crystal  space group  system  functional  remark  theoretical bandgap [eV]  lab value
BaSr<sub>5</sub>N<sub>3</sub>H<sub>3</sub>  P31m  -  DFT-r2SCAN  -  2.14  -
BiSbSeTe<sub>2</sub>  R-3m  ultrathin sheet, 3-layer  r2SCAN+D3(BJ)  -  0.57  -
ScAlGeSe  I-4m2  -  DFT-HSE06  -  0.00  -
Au<sub>6</sub>MgCu<sub>7</sub>  Amm2  -  DFT-HSE06  -  0.00  -
Pb<sub>3</sub>Sn<sub>2</sub>Se<sub>5</sub>  -  (010)-cut slab, ~9 Å thick ({100} of the parent cubic lattice)  DFT (LDA)  -  0.46  -
(001) SrIrIn<sub>2</sub> surface  Cmcm  film 4.0 angstroms in thickness  DFT-HSE06  -  0.00  -
(010) SrCa<sub>5</sub>Se<sub>6</sub> surface  C2/m  film 6.3 angstroms in thickness  DFT-HSE06  -  1.87  -
(001) Ba<sub>3</sub>CaMg surface  Cmcm  film 12.5 angstroms in thickness  HSEsol  -  0.00  -
Ca<sub>2</sub>Pd<sub>6</sub>Ge<sub>3</sub>  P-62m  -  DFT-r2SCAN  -  0.00  -
Li<sub>12</sub>As<sub>2</sub>BiP  Imm2  -  B1WC  -  0.98  -
CuAsF<sub>5</sub>  C2/c  -  HSE06+D3  not the ground state  4.06  -
LiRuO3  Pnma  -  HISS  -  0.00  -
Tl2MnSiSe4  I-42m  -  DFT-PBEsol  not the ground state  0.00  -
(110) K<sub>3</sub>BAs<sub>2</sub> surface  C2/c  film 19.0 angstroms in thickness  HLE16  -  1.95  -
Nb<sub>2</sub>MnRu<sub>3</sub>  P4/mmm  -  PBEsol+DMFT  -  0.00  -
TiVCoAl  F-43m  (110) surface, 8.4 Å film  DFT (LDA)  -  0.00  -
InSbSe  Pm  ultrathin sheet, 2-layer  HISS  -  1.75  -
(100) Mg<sub>2</sub>AgAlSe<sub>4</sub> surface  I-42m  film 11.9 angstroms in thickness  DFT-HSE06  -  2.05  -
vanadium digermanide  P6<sub>2</sub>22  -  PBEsol+DMFT  -  0.00  -
TlCuSe  P4/nmm  -  DFT-HSE06  -  0.43  TlCuSe (P4/nmm): band gap 0.56 eV (polycrystal, doped, Arrhenius fit of Hall carrier density)
Lu<sub>2</sub>NbVO<sub>8</sub>  C2  -  r2SCANh  -  3.87  -
(010) PbSnSSe surface  Cm  film 18.8 angstroms in thickness  DFT-HSE06  -  1.13  -
Pt<sub>2</sub>SSe<sub>3</sub>  Pm  -  HSE06+D3  -  0.35  -
ThCs2I6  -  (111)-oriented film, ≈14-Å-thick layer with the outermost I substituted by Cl, indices in the ordered crystal's lattice basis  DFT-HSE06  -  4.50  -